{"formula": "MgCu2-type ZrW2", "xc": "PBEsol + spin-orbit coupling", "TCR at 300 K [% per K]": 0.36, "electrical resistivity at 77 K [μΩ-cm]": 1.8, "8 nm wire resistivity at 300 K along the best of three axes [μΩ-cm]": 30, "current-weighted electron mean free path at 300 K [nm]": 13, "transport relaxation time τtr (Drude model, 300 K) [fs]": 19, "Wiedemann–Franz electronic thermal conductivity at 300 K [W/m·K]": 61}
{"formula": "BaCaMgAs2", "sg": "Cmc21", "case": "electron transport", "xc": "HSE06 + spin-orbit coupling", "(PF/τ)_max (300 K, abs(S) ≥ 100 μV/K) [×10¹⁰ W/(m K² s)]": 3.6, "(PF/τ)_max (600 K, abs(S) ≥ 100 μV/K) [×10¹⁰ W/(m K² s)]": 11, "(PF/τ)_max (900 K, abs(S) ≥ 100 μV/K) [×10¹⁰ W/(m K² s)]": 27}
{"formula": "CuAuS", "sg": "Cmcm", "xc": "DFT (r2SCAN)", "r.m.s. amplitude of vibration of copper parallel to the a axis at 298 K [Å]": 0.140, "rms displacement of Cu along the b axis at 298 K [Å]": 0.196, "rms displacement of Cu along c at 298 K [Å]": 0.189, "r.m.s. amplitude of vibration of gold parallel to the a axis at 298 K [Å]": 0.144, "rms displacement of Au along the b axis at 298 K [Å]": 0.173, "rms displacement of Au along c at 298 K [Å]": 0.157}
{"formula": "CaCuF4", "sg": "I4/mcm", "xc": "hybrid DFT (HSE06)", "high-frequency dielectric constant": 2.28, "n": 1.51, "n_max − n_min": 0.024, "below-bandgap Fresnel reflectance": 0.041, "clamped-ion polarisability [Å³ per formula unit]": 5.32}
{"formula": "PrRhGe3", "sg": "I4mm", "xc": "DFT (r2SCAN)", "TCR at 300 K [% per K]": 0.36, "electrical resistivity at 77 K [μΩ-cm]": 4.6, "8 nm wire resistivity at 300 K along the best of three axes [μΩ-cm]": 48, "current-weighted electron mean free path at 300 K [nm]": 7.7, "transport relaxation time τtr (Drude model, 300 K) [fs]": 11, "Wiedemann–Franz electronic thermal conductivity at 300 K [W/m·K]": 27}
{"formula": "4H-BaRuO3", "measured": "BaRuO3 (4-layer polytype, P63/mmc): highest zone-centre phonon = 619 cm⁻¹ (film, 300 K, Raman scattering)", "xc": "DFT (r2SCAN)", "remark": "without LO-TO splitting", "ω_max(Γ) [cm^-1]": 621}
{"formula": "delafossite AgInO2", "sg": "R-3m", "case": "electrons", "xc": "r²SCAN + spin-orbit coupling", "remark": "The undoped crystal's own electrons and holes change the coefficient by 10 μV/K or more up to 10¹⁹ per cm³ at 900 K, and the second set's often at heavier doping and lower temperature too. Those values hang on the gap, and on giving electrons and holes the same relaxation time. r2SCAN usually makes a gap too narrow. HSE06 gives these bands a gap of 1.61 eV", "thermopower at 300 K for a doping level of 1e+18 cm⁻³ [μV K⁻¹]": -350, "thermopower at 300 K for a doping level of 1e+19 cm⁻³ [μV K⁻¹]": -166, "thermopower at 300 K for a doping level of 1e+20 cm⁻³ [μV K⁻¹]": -47}
{"formula": "Ba2MgP2", "sg": "Cmc21", "case": "T/K = 300", "xc": "r²SCAN+rVV10", "phonon frequency below which 50% of the heat is carried for a grain size of 100 nm [cm^-1]": 52, "phonon frequency below which 90% of the heat is carried for a grain size of 100 nm [cm^-1]": 184}
{"formula": "Ag2GaBSe4", "sg": "I-4", "xc": "DFT (r2SCAN)", "second-order elastic constant C11 [GPa]": 93.6, "second-order elastic constant C12 [GPa]": 56.4, "second-order elastic constant C13 [GPa]": 57.2, "second-order elastic constant C33 [GPa]": 76.3, "second-order elastic constant C44 [GPa]": 9.6, "second-order elastic constant C66 [GPa]": 29.4}
{"formula": "HoAsS", "sg": "Pnma", "case": "at 600 K", "xc": "DFT (r2SCAN)", "remark": "metallic, and in good metals electrons carry most of the heat; the lattice part leaves out scattering by electrons, so may be too high", "a-axis lattice thermal conductivity of a single 100 nm grain [W/m·K]": 1.5, "lattice thermal conductivity along the b axis within a single 100 nm grain [W/m·K]": 4.5, "phonon thermal conductivity in the c direction inside one 100 nm grain [W/m·K]": 4.1}
{"formula": "BaMnPtO6", "sg": "P312", "xc": "DFT (r2SCAN)", "upper limit of the phonon spectrum [cm^-1]": 673, "arithmetic mean of the phonon frequencies [cm^-1]": 360, "ΘD from the first moment of the phonon DOS [K]": 690, "largest phonon band gap [cm^-1]": 56, "zero-point vibrational energy (ZPVE) [meV per atom]": 66.9, "cV(298 K) [kJ/(kg K)]": 0.351}
{"formula": "L21 MgNi2Sb", "xc": "DFT (r2SCAN)", "TCR at 300 K [% per K]": 0.34, "electrical resistivity at 77 K [μΩ-cm]": 4.1, "8 nm wire resistivity at 300 K along the best of three axes [μΩ-cm]": 37, "current-weighted electron mean free path at 300 K [nm]": 7.3, "transport relaxation time τtr (Drude model, 300 K) [fs]": 7.7, "Wiedemann–Franz electronic thermal conductivity at 300 K [W/m·K]": 38}